Sr2Ga3Al5 (space group P2) (at 1 GPa) was studied in PBEsol, where its density of states within about 0.2 eV of the Fermi energy equals 0.235 states/eV per atom.

Within revPBE, LaCrGe3 (space group P63/mmc) ((0001)-plane biaxial strain: -3%) is found to have a density of states within about 0.2 eV of the Fermi energy of 0.372 states/eV per atom, a spin polarization near the Fermi level of -62.00 % and a max. atomic spin moment m_s of 1.342 μ_B. Measurements on unstrained LaCrGe3 (hexagonal perovskite, P63/mmc) find an ordered moment of 1.4 μB (for Cr, 5 K, neutron powder diffraction).

Within PBEsol, FeCrSiGe (space group P21) ((100)-plane biaxial strain: -0.5%) is found to have a density of states within about 0.2 eV of the Fermi energy of 0.880 states/eV per atom, a spin polarization near the Fermi level of -10.76 %, a max. atomic spin moment m_s of 0.711 μ_B, a strain energy of 0.835 meV per atom and a direction-averaged in-plane stress σ_ip (positive for tension) of -1.963 GPa.

MnFeTe2 (space group P-3m1) ((0001)-plane biaxial strain: -0.5%) was studied in PBE, where its density of states within about 0.2 eV of the Fermi energy equals 0.611 states/eV per atom, its spin polarization near the Fermi level equals 1.80 % and its max. atomic spin moment m_s equals 3.297 μ_B.

TiZnGa2 (space group P4/mmm) was studied in PBE, where its density of states within about 0.2 eV of the Fermi energy equals 0.304 states/eV per atom and its average v_F equals 6.374 10⁵ m/s.

Within PBEsol, La2WS6 (space group R-3) (at 1.5 GPa) (remark: doubtful) is found to have a density of states within about 0.2 eV of the Fermi energy of 0.215 states/eV per atom.

AgIn2 (space group I4/mcm) (in the NiIn2 lattice) was studied in PBE (remark: doubtful), where its density of states within about 0.2 eV of the Fermi energy equals 0.354 states/eV per atom.

bcc molybdenum was studied in PBEsol, where its density of states within about 0.2 eV of the Fermi energy equals 0.624 states/eV per atom, its average v_F equals 7.880 10⁵ m/s, its Voigt–Reuss–Hill shear modulus equals 125.6 GPa, its VRH-averaged elastic modulus E equals 327.4 GPa, its C11 equals 487.2 GPa and its C12 equals 171.9 GPa. When it is measured, the shear modulus is 120 GPa (polycrystal, arc-cast), the Young's modulus is 330 GPa (bcc, 293 K), the C11 is 463.7 GPa (single crystal, 273 K) and the C12 is 176 GPa (single crystal, 293 K, ultrasonic).